First-principles data

Formula, Space group, Case, Method, Remark, Result, experimental value
argutite (germanium oxide), -, +0.75% strain applied along the [001] axis, GW (G₀W₀@PBEsol), -, theoretical Eg (direct) 3.565 eV, "unstrained GeO2 (rutile, P42/mnm): band gap 4.68 eV (10 K, optical absorption)"
rhombohedral PbZnSe2, R-3m, -, SevenNet-l3i5 (machine-learned potential), without LO-TO splitting, highest-frequency Γ mode without LO–TO splitting 148 1/cm, -
trigonal Bi2TeSe, P3m1, -, PET-OMat-S+D3(BJ) (machine-learned potential), -, E_form -0.25 eV per atom, -
rhombohedral SnSi7, R3m, -, PET-OMat-S (machine-learned potential), -, softest optical mode frequency at q = 0 (negative if unstable) 58.91 1/cm, -